Simulation summary

Ni2PtSc3 (space group #123)
functional: HSE06
cell volume per atom: 16.4 A^3/atom

chalcopyrite CaGeN2
functional: WC
cell volume per atom: 13.1 A^3/atom

ordered HgSe0.125Te0.875 (space group #111)
functional: PET-MAD-S 1.6 (machine-learned potential)
cell volume per atom: 34.8 A^3/atom

GaAl2N3 (space group Immm), at 4 GPa
functional: r2SCAN
longest Al bond length in the first coordination shell: 2.043 Å
relative change in volume ΔV/V_0: -1.442 %

Cd2GeO4 (space group #121)
functional: B1WC
cell volume per atom: 16.1 A^3/atom
experiment: Cd2GeO4 (Pnma): volume 13.54 Å³/atom (diffraction)

MgCdAt4 (space group I41/a)
functional: r²SCAN+D3(BJ)
electron effective mass m*: 0.20 m_e

Hg2Cd2SSe3 (space group #156)
functional: HSE06
calculated lowest direct band-gap energy E_dir: 0.601 eV

beta-Si3N4, +1.12% shear strain between [0001] and [11-20]
functional: r2SCAN
remark: without LO-TO splitting
highest phonon wavenumber at q = 0 (without LO–TO splitting): 1069 cm⁻¹
experiment: unstrained Si3N4 (beta, P63/m): highest zone-centre phonon 1045 cm⁻¹ (ceramic, 300 K, micro-Raman)

Hg2Cd5S6Se (space group #44), +2% uniaxial strain along [100], other dimensions held
functional: Stillinger-Weber (force field)
lowest optical-branch frequency at the BZ center (negative for an imaginary mode): 39.87 cm⁻¹

CuSrGe (space group #194)
functional: BEEF-vdW
formation enthalpy: -0.42 eV/atom

NbTaLi2O6 (space group #38)
functional: revTPSS
hole eff. mass (directional harmonic avg.): 3.062 m_e

GaAgPdHf (space group #216)
functional: PET-OMat-S (machine-learned potential)
remark: without LO-TO splitting
highest phonon wavenumber at q = 0 (without LO–TO splitting): 139 cm⁻¹